DFT (PBEsol) gives LuCuSe$_2$ [Pnma] an energy of formation of -1.15 eV per atom.
WC gives antiperovskite La$_3$InO a volume of 25.2 Å³ per atom.
WC gives TaRhAu$_2$ [P4/mmm] (on the lattice of TaRhNi2) a density of states within about 0.2 eV of the Fermi level of 1.137 states/eV per atom and a mean Fermi velocity of 2.596 10⁵ m/s.
DFT (r2SCAN) gives ScRhS [F-43m] a volume of 17.2 Å³ per atom.
DFT (PBEsol) predicts that Cd3Mg3S4Te2 [P3m1] has an energy of formation of -0.82 eV per atom.
BEEF-vdW gives Sr$_2$IrRuFe$_2$Ge$_4$ [C222] a density of states within about 0.4 eV of the Fermi level of 0.740 states/eV per atom, a spin polarisation near the Fermi level of -43.02 %, a largest spin moment on one atom of 1.696 μB and an energy of mixing from SrRuFeGe2 and SrIrFeGe2 in the I-4m2 structure of 1.817 meV/atom.
DFT (PBEsol) predicts that CsRbGeBr$_2$Cl$_2$ [I4mm] has an elastic constant C13 of 10.14 GPa, an elastic constant C33 of 39.72 GPa, an elastic constant C44 of 3.80 GPa, a Poisson's ratio (Hill average) of 0.328, a longitudinal speed of sound in a polycrystal of 2.883 km/s and a transverse speed of sound in a polycrystal of 1.459 km/s.
hybrid DFT (HSE06) gives Au$_2$GeSTe$_2$ [P3m1] (on the lattice of In2GeSTe2) a calculated band gap of 0.00 eV.
DFT (r2SCAN) predicts that Si$_5$C$_3$ [R3m] (-2% uniaxial strain along [0001]) has a lattice constant a of 3.187 Å, a lattice constant c of 33.58 Å, a density of 2.977 g/cm³, a mean distance to the nearest neighbour of 1.878 Å, a shortest distance from C to its first shell of neighbours of 1.624 Å and a longest distance from C to its first shell of neighbours of 1.930 Å.
DFT (PBEsol) predicts that MgLaAgIn [F-43m] has a density of states within about 0.2 eV of the Fermi level of 0.435 states/eV per atom, a mean Fermi velocity of 6.368 10⁵ m/s, a shear modulus (Hill average) of 20.86 GPa, a Young's modulus (Hill average) of 56.12 GPa, an elastic constant C11 of 80.28 GPa and an elastic constant C12 of 50.46 GPa.
DFT (LDA) predicts that Sc$_3$As$_2$S [P-3m1] (+3.6% biaxial strain in the (0001) plane) has a volume of 19.1 Å³ per atom.
PBEsol+D3(BJ) predicts that KTlS [P3m1] (remark: without LO-TO splitting) has a top optical phonon of 230 cm⁻¹.
DFT (r2SCAN) predicts that BaSrPCl [R3m] has a lattice constant a of 4.540 Å, a lattice constant c of 22.04 Å, a density of 3.690 g/cm³, a mean distance to the nearest neighbour of 3.116 Å and a mean distance from Cl to its 6 nearest neighbours of 3.329 Å.
r²SCAN+D3(BJ) gives vacancy-ordered double perovskite cesium hafnium bromide [Fm-3m] (started as I4/m) a lowest optical phonon at the zone centre (negative if imaginary) of 35.65 cm⁻¹, a mean electronic relative permittivity of 3.259, a long-wavelength refractive index (mean over directions) of 1.805 and a birefringence (extraordinary less ordinary index) of 0.000.
When GaP (F-43m) is measured, the volume is 20.24 Å³/atom (diffraction). DFT (PBEsol) gives gallium phosphide [P4$_2$/mnm] a volume of 21.2 Å³ per atom.
DFT (PBEsol) predicts that BaSr$_5$SSe$_3$Te$_2$ [Cm] has a volume of 32.1 Å³ per atom.